compound	space group	case	method	remark	result	experiment
CuCo2Pd	P4mm	-	LDA	-	D(E) averaged from about 0.2 eV below to about 0.2 eV above E<sub>F</sub> 0.846 states/eV per atom; average Fermi velocity 3.405 10⁵ m/s; degree of spin polarisation around E<sub>F</sub> -54.98 %; maximum local spin moment 1.645 μB	-
CrMnTe<sub>2</sub>	R3m	-	SCAN	-	D(E) averaged from about 0.2 eV below to about 0.2 eV above E<sub>F</sub> 0.403 states/eV per atom; average Fermi velocity 4.211 10⁵ m/s; degree of spin polarisation around E<sub>F</sub> 100 %; maximum local spin moment 4.344 μB	-
Rb2SbBr6	Fm-3m	-	PBE+SOC	-	D(E) averaged from about 0.2 eV below to about 0.2 eV above E<sub>F</sub> 0.330 states/eV per atom	-
BaPd2CSe	P4mm	-	LDA	-	D(E) averaged from about 0.2 eV below to about 0.2 eV above E<sub>F</sub> 0.352 states/eV per atom	-
ZrTiGe2	R-3m	+1.6% uniaxial strain along [0001], other dimensions held	revTPSS	-	D(E) averaged from about 0.2 eV below to about 0.2 eV above E<sub>F</sub> 0.278 states/eV per atom	-
hexagonal close-packed zirconium	-	-	GGA-PBEsol	-	D(E) averaged from about 0.2 eV below to about 0.2 eV above E<sub>F</sub> 1.013 states/eV per atom; direction-averaged Drude plasma frequency 4.143 eV; ab-plane unscreened plasma frequency 3.956 eV; bare c-axis plasma frequency ω<sub>p</sub>,c 4.494 eV; product of resistivity and electron mean free path, averaged over directions 12.49 10⁻¹⁶ Ω m²; ρλ figure of merit for basal-plane transport 14.99 10⁻¹⁶ Ω m²	-
Pb<sub>4</sub>SiC<sub>3</sub>	P3m1	under an applied pressure of 2 GPa	GGA-PBE	-	D(E) averaged from about 0.2 eV below to about 0.2 eV above E<sub>F</sub> 0.310 states/eV per atom	-
ZnCu<sub>2</sub>	I4/mmm	-	vdW-DF-C09	doubtful: it relaxed to a cell whose proportions differ from the given one's by over 8%	D(E) averaged from about 0.2 eV below to about 0.2 eV above E<sub>F</sub> 0.281 states/eV per atom; average Fermi velocity 11.02 10⁵ m/s	-
WC-type tantalum(IV) carbide	P-6m2	-	GGA-PBEsol	-	D(E) averaged from about 0.2 eV below to about 0.2 eV above E<sub>F</sub> 0.813 states/eV per atom; average Fermi velocity 3.740 10⁵ m/s; shear modulus (VRH average) 147.0 GPa; aggregate Young's modulus Y (VRH) 380.9 GPa; relative energy (rocksalt phase = 0) 426.0 meV atom⁻¹	TaC (Fm-3m): shear modulus = 216 GPa (room-temperature experiment of Brown et al. 1966), Young's modulus = 560 GPa
CdCuO<sub>2</sub>	P4/mmm	-	GGA-PBE	-	D(E) averaged from about 0.2 eV below to about 0.2 eV above E<sub>F</sub> 0.598 states/eV per atom; average Fermi velocity 3.425 10⁵ m/s	-
L10 iron palladium	P4/mmm	-	GGA-PBE	-	D(E) averaged from about 0.2 eV below to about 0.2 eV above E<sub>F</sub> 0.690 states/eV per atom; average Fermi velocity 4.634 10⁵ m/s; degree of spin polarisation around E<sub>F</sub> -61.86 %; maximum local spin moment 2.963 μB; total energy with respect to the CuPt structure type -71.71 meV atom⁻¹	ordered moment = 3.01 μB (for Fe, extrapolated from room temperature to 0 K, by neutron diffraction)
ReMoSe<sub>4</sub>	P-6m2	-	LDA	-	D(E) averaged from about 0.2 eV below to about 0.2 eV above E<sub>F</sub> 0.550 states/eV per atom	-
ThTc<sub>2</sub>Si<sub>2</sub>	I4/mmm	-	r2SCAN+SOC	-	D(E) averaged from about 0.2 eV below to about 0.2 eV above E<sub>F</sub> 0.862 states/eV per atom	-
Fe<sub>3</sub>Co<sub>3</sub>Cd<sub>2</sub>C<sub>2</sub>	P4mm	-	WC	-	D(E) averaged from about 0.2 eV below to about 0.2 eV above E<sub>F</sub> 0.823 states/eV per atom; degree of spin polarisation around E<sub>F</sub> -61.15 %; maximum local spin moment 1.512 μB	-
TiTaCSi	R3m	under an applied pressure of 6 GPa	PW91	-	D(E) averaged from about 0.2 eV below to about 0.2 eV above E<sub>F</sub> 0.572 states/eV per atom; average Fermi velocity 4.458 10⁵ m/s	-
PbCdSeTe	Amm2	-	rSCAN	-	D(E) averaged from about 0.2 eV below to about 0.2 eV above E<sub>F</sub> 0.091 states/eV per atom	-
WMoS6	P4/mmm	-	LAK	doubtful	D(E) averaged from about 0.2 eV below to about 0.2 eV above E<sub>F</sub> 0.615 states/eV per atom	-
LaYRu<sub>4</sub>Sb<sub>4</sub>	C2/m	-	r²SCAN	-	D(E) averaged from about 0.2 eV below to about 0.2 eV above E<sub>F</sub> 0.413 states/eV per atom	-
TiMoAl<sub>6</sub>	P4/mmm	biaxially strained by -3.6% in the (001) plane	GGA-PBEsol	-	D(E) averaged from about 0.2 eV below to about 0.2 eV above E<sub>F</sub> 0.292 states/eV per atom; E(ε) − E(0) 42.70 meV atom⁻¹; mean biaxial stress (tension positive) -13.46 GPa	-
Ru<sub>3</sub>Ir	Pmm2	biaxially strained by -1.5% in the (010) plane	GGA-PBEsol	-	D(E) averaged from about 0.2 eV below to about 0.2 eV above E<sub>F</sub> 0.782 states/eV per atom; average Fermi velocity 6.031 10⁵ m/s; E(ε) − E(0) 15.70 meV atom⁻¹; mean biaxial stress (tension positive) -12.69 GPa	-
TaNbP2	Pmm2	-1.5% biaxial strain in the (010) plane	LDA	-	D(E) averaged from about 0.2 eV below to about 0.2 eV above E<sub>F</sub> 0.113 states/eV per atom	-
Sn<sub>2</sub>CSi<sub>2</sub>	R3m	-	GGA-PBEsol	-	D(E) averaged from about 0.2 eV below to about 0.2 eV above E<sub>F</sub> 0.221 states/eV per atom	-
CdZnSi	P-6m2	under an applied pressure of 8 GPa	SCAN	-	D(E) averaged from about 0.2 eV below to about 0.2 eV above E<sub>F</sub> 0.305 states/eV per atom	-
zirconium sulfocarbide MAX phase	P6<sub>3</sub>/mmc	-	GGA-PBE	-	D(E) averaged from about 0.2 eV below to about 0.2 eV above E<sub>F</sub> 0.196 states/eV per atom	-